KAgCO3 [Pcca] | HSE06 | calculated band gap: 3.78 eV
F4 Rb2 V1 [I4/mmm] | HSE06 | calculated band gap: 3.31 eV
Au1 Ba8 Ni2 [C2/m] | r2SCAN | calculated band gap: 0.00 eV
Ca1 O8 P2 U1 [Pnma] | r²SCAN+U | calculated band gap: 1.71 eV
Cs(NH3)2Cl [C2/c] | HSE06 | calculated band gap: 5.91 eV
Cr1 S2 Tl1 [P21/m] | HSE06 | calculated band gap: 1.10 eV
Fe5 O12 Si3 [Cc] | HSE06 | calculated band gap: 2.24 eV
Cs3Ag4Cl9 [R-3m] | HSE06 | calculated band gap: 0.00 eV
MnNi5Pt6 [Cmmm] | r2SCAN | calculated band gap: 0.00 eV
C12H18N4 [P21/c] | r²SCAN+rVV10 | calculated band gap: 3.35 eV
H8 I6 N2 Pt1 [Fm-3m] | HSE06 | calculated band gap: 0.92 eV [experimental value: band gap = 1.36 eV (cubic vacancy-ordered double perovskite, UV-vis absorption)]
BaCaCuTe3 [Cmcm] | HSE06 | calculated band gap: 0.00 eV